* tetragonal In$_2$SbBi (P4mm, no. 99), point defect $\mathrm{In_{Sb}}^{0}$, 32-atom supercell, referenced to the pure elements: PBE+D3(BJ) formation energy 0.39 eV
* tetragonal Ga$_3$SbS$_4$ (I4/mmm, no. 139), point defect $\mathrm{As_{Sb}}$, 1-in-4 replacement: PBE density of states within about 0.4 eV of the Fermi level 0.381 states/eV per atom
* hexagonal CoAgCu$_2$ (P$\bar{6}$m2, no. 187), (11$\bar{2}$0) face, t$_{film}$ = 6.5 Å: r2SCAN (remark: doubtful: it includes the strain energy of another functional's geometry) surface energy 1.37 J/m2
* rhombohedral B$_2$CSe (R3m, no. 160), atomically thin sheet, 2 layers thick: rev-vdW-DF2 electron effective mass 1.06 m_e
* InGaAlSb3 (Imm2), neutral In-on-Ga antisite, 30-atom cell: r2SCAN+D3(BJ)-ATM theoretical widest gap near the Fermi level 0.773 eV, theoretical gap between filled and empty levels 0.773 eV
* zinc-blende InSb, (110) face, t$_{film}$ = 9.3 Å: revTPSS electron affinity 3.79 eV [observed: electron affinity = 4.59 eV (single crystal, (110) face, photoelectric threshold minus gap)]
* WTa2CN2 (Amm2), (010) facet, 7.3 Å film: PBEsol density of states within about 0.2 eV of the Fermi level 0.493 states/eV per atom
* tetragonal LiAlO$_2$ (P4$_1$2$_1$2, no. 92), (001) face, t$_{film}$ = 14.1 Å: PBEsol+D3 electron affinity 2.51 eV
* GaAl2P3 (I-4m2): HSE06@PBE theoretical smallest direct gap 2.592 eV
* trigonal TaMoN$_2$ (P$\bar{3}$m1, no. 164): PBEsol density of states within about 0.2 eV of the Fermi level 0.392 states/eV per atom, mean Fermi velocity 6.191 10⁵ m/s
* trigonal Hf$_3$WAl$_2$C$_2$ (P3m1, no. 156): SCAN density of states within about 0.4 eV of the Fermi level 0.332 states/eV per atom
* tetragonal LiBr (I4/mmm, no. 139), point defect $\mathrm{Se_{Br}}$, +2% (001) epitaxial strain, dopant fraction 1/16: PBE net spin moment of the cell 1 μB, largest spin moment on one atom 0.316 μB
* hexagonal GaNbC$_2$ (P6$_3$mc, no. 186), (10$\bar{1}$0) face, t$_{film}$ = 14.9 Å: PBEsol ionization potential 3.40 eV
* tetragonal Ti$_5$NbRu$_6$ (I4/mmm, no. 139), point defect $\mathrm{V_{Ti}}^{0}$ (site 2 of 3), 24 atoms/cell: PBEsol (remark: doubtful) density of states within about 0.4 eV of the Fermi level 0.372 states/eV per atom
* hexagonal VWN$_2$ (P$\bar{6}$m2, no. 187): PET-MAD-S 1.6 (machine-learned potential) (remark: without LO-TO splitting) highest zone-center phonon 569 cm-1
* CdI2-type HfSe$_2$: HSE06@PBE theoretical smallest direct gap 2.260 eV [observed: smallest direct gap = 2.02 eV (1T, reflectivity)]
* monoclinic Ta$_3$VO$_{10}$ (Pm, no. 6), point defect $\mathrm{F_{O}}$ (site 1 of 10), doped with 10% fluorine: PBEsol net spin moment of the cell 0.944 μB
* zinc-blende CuI, (110) face, t$_{film}$ = 4.2 Å: HSE06+D3(BJ) theoretical smallest direct gap 3.283 eV [observed: bulk CuI (γ, zincblende, F-43m): band gap = 3.12 eV (0 K, direct)]
* cubic Mg$_2$OsH$_6$ (Fm$\bar{3}$m, no. 225), point defect $\mathrm{Sc_{Mg}}$, 1-in-8 replacement: HSE06 (remark: doubtful) net spin moment of the cell 0.500 μB, largest spin moment on one atom 0.071 μB
* rhombohedral Li$_2$Si (R$\bar{3}$m, no. 166), point defect $\mathrm{V_{Si}}^{0}$, 24 atoms/cell: PBEsol density of states within about 0.4 eV of the Fermi level 0.263 states/eV per atom
* monoclinic ordered Zr$_{0.5}$Ti$_{0.5}$O$_2$ (P2/c, no. 13), (001) face, t$_{film}$ = 12.7 Å: PW91 (remark: doubtful: it includes the strain energy of another functional's geometry) surface energy 0.95 J/m2
* trigonal ordered Sn$_{0.5}$Ge$_{0.5}$ (P$\bar{3}$m1, no. 164), (10$\bar{1}$0) face, H-terminated 3.7 Å slab: r2SCAN ionization potential 4.62 eV
* cubic Na$_4$HF$_3$ (Pm$\bar{3}$m, no. 221): PET-MAD-S 1.6 (machine-learned potential) shear modulus (Hill average) 31.60 GPa, Young's modulus (Hill average) 75.92 GPa, energy of mixing from NaF and NaH in the Fm-3m structure -7.663 meV/atom, Poisson's ratio (Hill average) 0.201, longitudinal speed of sound in a polycrystal 5.784 km/s, transverse speed of sound in a polycrystal 3.538 km/s
* orthorhombic Co$_2$NiSi$_6$ (Immm, no. 71), (001) face, t$_{film}$ = 16.8 Å: WC work function 4.88 eV